Simulation summary

We ran r2SCAN+rVV10 on Th$_2$Te in No. 139 and found that its net magnetization is 0.0 Bohr magnetons per atom.
We ran r²SCAN on TiCu5 in F-43m and found that its V/N is 12 Å³ per atom.
We ran r2SCAN+rVV10 on ZnMgSe$_2$ in No. 122 and found that its Fröhlich polaron mass for electrons is 0.193 m_0, its electron Fröhlich coupling constant α is 0.55, its large electron polaron binding energy is 19.6 meV, its Fröhlich α$_h$ is 1.29, its E$_b$ of the large hole polaron is 46.7 meV and its mean longitudinal optical phonon energy ħω_LO is 36 meV.
When AgLiTe in No. 216 is calculated with r2SCAN+rVV10, the E$_{form}$ is -0.6 eV atom⁻¹.
When LiP$_2$ in No. 10 is calculated with r²SCAN, the mass per unit volume is 1.99 g/cc and the energy of cohesion is 3.14 eV atom⁻¹.
When TlF in Fm-3m is calculated with optB86b-vdW, the V/N is 22 Å³ per atom. Experimentally, TlF (Pma2) has a volume of 21.63 Å³/atom (diffraction).
When PtHgO$_2$ in No. 166 is calculated with optB86b-vdW, the E$_{form}$ is -0.4 eV atom⁻¹.
When K2MgTi5O12 in Amm2 (temperature: 300) is calculated with r²SCAN, the phonon thermal conductivity κ$_{ph}$ in the direction where it is highest, from the Boltzmann equation with r2SCAN at 300 K is 4.37 W/(m K), the average LTC at 300 K excluding isotope scattering, from r2SCAN Boltzmann transport calculations is 3.05 W/(m K), the four-phonon contribution to the total scattering rate of heat-carrying phonons at 300 K (BTE, r2SCAN) is 14 % and the phonon mean free path at which the normalized cumulative κ$_L$ reaches 0.5 (BTE with r2SCAN, T = 300 K) is 5.6 nm.